Computed values

Q: What does HSE06@PBE give for Ga₆InAlAs₈ (space group I4̄2m) (+1% uniaxial strain along [100], other dimensions held)?
A: The calculated minimum vertical band gap is 1.346 eV.

Q: What does LDA give for GaAlIn₂O₆ (space group Cm)?
A: The calculated minimum vertical band gap is 1.842 eV.

Q: What does PBEsol give for a free-standing 2D crystal of PtHfS₂Se₂ (+1.6% biaxial strain in its plane)?
A: The calculated minimum vertical band gap is 0.988 eV.

Q: What does PBEsol0 give for InAsO4 (space group Cmmm)?
A: The calculated minimum vertical band gap is 2.585 eV.

Q: What does PBEsol give for Ga3AlO6 (space group Cm) (-2% uniaxial strain along [010])?
A: The calculated minimum vertical band gap is 2.906 eV.
When Al0.5Ga1.5O3 (alloy, monoclinic beta, C2/m) is measured, the band gap is 5.15 eV (film, XPS energy loss onset).

Task: estimate the HSE06@PBE result for SnMgO₂ (space group P4mm) (at 6 GPa).
Answer: calculated minimum vertical band gap 2.306 eV

Q: What does GW (G0W0@PBE) give for NaKH₂Te₂ (space group Pm)?
A: The calculated minimum vertical band gap is 3.755 eV.

Q: What does HSE06@PBE give for wurtzite AlAs (space group P63mc)?
A: The calculated minimum vertical band gap is 2.406 eV.
When AlAs (F-43m) is measured, the smallest direct gap is 2.9 eV (300 K).